Q: What does BEEF-vdW give for a film with its surfaces parallel to the (10-10) planes of YRhZn (around 12 Å in thickness, indices relative to the ordered structure's axes)?
A: The D(E) averaged from about 0.2 eV below to about 0.2 eV above E_F is 0.417 states/eV per atom.

Q: What does r²SCAN give for the (100) Au2Cu2Sn surface in P4/mbm (film 6.9 angstroms in thickness) (remark: doubtful)?
A: The D(E) averaged from about 0.2 eV below to about 0.2 eV above E_F is 0.369 states/eV per atom.

Task: estimate the HSE result for the (100) FeIrPt6 surface in I4/mmm (film 5.8 angstroms in thickness).
Answer: D(E) averaged from about 0.2 eV below to about 0.2 eV above E_F 0.574 states/eV per atom, spin polarization near E_F -27.68 % and maximum spin magnetic moment on a single atom 3.795 Bohr magnetons

Task: estimate the HSE result for ScAuGa in P63/mmc.
Answer: D(E) averaged from about 0.2 eV below to about 0.2 eV above E_F 0.365 states/eV per atom

Q: What does WC give for a film with its surfaces parallel to the (100) planes of Sc5SiSe4 (roughly 9 Å in thickness, a {310} face of the cubic parent, outermost selenium substituted with tellurium)?
A: The D(E) averaged from about 0.2 eV below to about 0.2 eV above E_F is 0.487 states/eV per atom.

Q: What does r²SCAN give for the (100) TaNb2C3 surface in P4/nmm (film 6.3 angstroms in thickness)?
A: The D(E) averaged from about 0.2 eV below to about 0.2 eV above E_F is 0.408 states/eV per atom.

Q: What does LDA give for Ta2RuCoSi2 in R-3m?
A: The D(E) averaged from about 0.2 eV below to about 0.2 eV above E_F is 0.799 states/eV per atom.

Q: What does HSE give for the (11-20) Au3In3Sn surface in R-3 (film 8.2 angstroms in thickness) (remark: doubtful)?
A: The D(E) averaged from about 0.2 eV below to about 0.2 eV above E_F is 0.324 states/eV per atom.

Q: What does TASK give for the (110) surface of ScZrInGa in P4mm (4.3 Å film) (remark: doubtful)?
A: The D(E) averaged from about 0.2 eV below to about 0.2 eV above E_F is 1.107 states/eV per atom.

Q: What does HISS give for the (101) CaNi2Cu4 surface in I4/mmm (film 3.8 angstroms in thickness) (remark: doubtful)?
A: The D(E) averaged from about 0.2 eV below to about 0.2 eV above E_F is 0.275 states/eV per atom.

Q: What does GGA-PBEsol give for UPtAl in P-62m?
A: The D(E) averaged from about 0.2 eV below to about 0.2 eV above E_F is 1.704 states/eV per atom, the spin polarization near E_F is 69.23 % and the maximum spin magnetic moment on a single atom is 1.732 Bohr magnetons.
Measurements on UPtAl (P-62m) find an ordered moment of 1.16 μB (for U, 2 K, polarized neutron diffraction).

Task: estimate the GGA-PBEsol result for the (110) Ni3Cu surface in P4/mmm (film 7.0 angstroms in thickness).
Answer: D(E) averaged from about 0.2 eV below to about 0.2 eV above E_F 1.607 states/eV per atom, spin polarization near E_F -71.90 % and maximum spin magnetic moment on a single atom 0.721 Bohr magnetons

Task: estimate the MS-B86bl result for the (110) MgPtPdGe surface in F-43m (film 8.8 angstroms in thickness).
Answer: D(E) averaged from about 0.2 eV below to about 0.2 eV above E_F 0.454 states/eV per atom

Q: What does r²SCAN give for the (10-10) Ba2CuZn surface in P63/mmc (film 11.5 angstroms in thickness) (remark: doubtful)?
A: The D(E) averaged from about 0.2 eV below to about 0.2 eV above E_F is 0.907 states/eV per atom.

Q: What does LDA give for La3Pt2Si4 in C2/m?
A: The D(E) averaged from about 0.2 eV below to about 0.2 eV above E_F is 0.595 states/eV per atom.

Q: What does r²SCAN give for the (001) surface of TiRh2 in Pnma (15.6 Å film)?
A: The D(E) averaged from about 0.2 eV below to about 0.2 eV above E_F is 0.635 states/eV per atom.

Task: estimate the mBEEF result for ZrNi2In5 in I4/mmm.
Answer: D(E) averaged from about 0.2 eV below to about 0.2 eV above E_F 0.365 states/eV per atom

Q: What does HSE give for the (100) TiNi2Al5 surface in I4/mmm (film 3.9 angstroms in thickness)?
A: The D(E) averaged from about 0.2 eV below to about 0.2 eV above E_F is 0.593 states/eV per atom.

Q: What does HSE give for CaRhP in I41md?
A: The D(E) averaged from about 0.2 eV below to about 0.2 eV above E_F is 0.371 states/eV per atom.

Task: estimate the r2SCAN+SOC result for the (100) surface of RuIr5 in Cmmm (7.6 Å film).
Answer: D(E) averaged from about 0.2 eV below to about 0.2 eV above E_F 1.246 states/eV per atom

Task: estimate the HISS result for a two-dimensional (2D) nanosheet of TiTe5 in Cmcm (2-layer).
Answer: D(E) averaged from about 0.2 eV below to about 0.2 eV above E_F 0.069 states/eV per atom

Q: What does HSE give for La3Au4Sn2 in C2/m?
A: The D(E) averaged from about 0.2 eV below to about 0.2 eV above E_F is 0.251 states/eV per atom.

Q: What does r²SCAN give for the (001) CrAl12 surface in Im-3 (film 3.7 angstroms in thickness)?
A: The D(E) averaged from about 0.2 eV below to about 0.2 eV above E_F is 0.405 states/eV per atom, the spin polarization near E_F is -23.30 % and the maximum spin magnetic moment on a single atom is 3.526 Bohr magnetons.

Task: estimate the HSE result for the (100) ZrTiAs2Te2 surface in Imm2 (film 5.4 angstroms in thickness).
Answer: D(E) averaged from about 0.2 eV below to about 0.2 eV above E_F 0.390 states/eV per atom

Task: estimate the r²SCAN result for the (110) Ta2Ru3IrAl2 surface in P4mm (film 4.3 angstroms in thickness).
Answer: D(E) averaged from about 0.2 eV below to about 0.2 eV above E_F 0.683 states/eV per atom

Task: estimate the r²SCAN result for IrPt2B2 in C2/m.
Answer: D(E) averaged from about 0.2 eV below to about 0.2 eV above E_F 0.293 states/eV per atom

Q: What does HISS give for Mg4ZnIn5 in P4/mmm?
A: The D(E) averaged from about 0.2 eV below to about 0.2 eV above E_F is 0.302 states/eV per atom.

Q: What does LDA give for a two-dimensional (2D) nanosheet of In2SSeTe in Cm (3-layer)?
A: The D(E) averaged from about 0.2 eV below to about 0.2 eV above E_F is 0.173 states/eV per atom.

Q: What does LDA give for the (110) surface of Li2CaGe in Fm-3m (9.3 Å film)?
A: The D(E) averaged from about 0.2 eV below to about 0.2 eV above E_F is 0.068 states/eV per atom.

Q: What does GGA-PBEsol give for the (010) Sc5HfN6 surface in C2/m (film 9.5 angstroms in thickness)?
A: The D(E) averaged from about 0.2 eV below to about 0.2 eV above E_F is 0.208 states/eV per atom.

Q: What does r²SCAN give for the (110) TaRhCoZn surface in F-43m (film 8.5 angstroms in thickness)?
A: The D(E) averaged from about 0.2 eV below to about 0.2 eV above E_F is 0.577 states/eV per atom, the spin polarization near E_F is 5.32 % and the maximum spin magnetic moment on a single atom is 1.123 Bohr magnetons.

Q: What does HSEsol give for the (100) surface of SrCuGaSi2 in I-4m2 (4.3 Å film) (remark: doubtful)?
A: The D(E) averaged from about 0.2 eV below to about 0.2 eV above E_F is 0.473 states/eV per atom.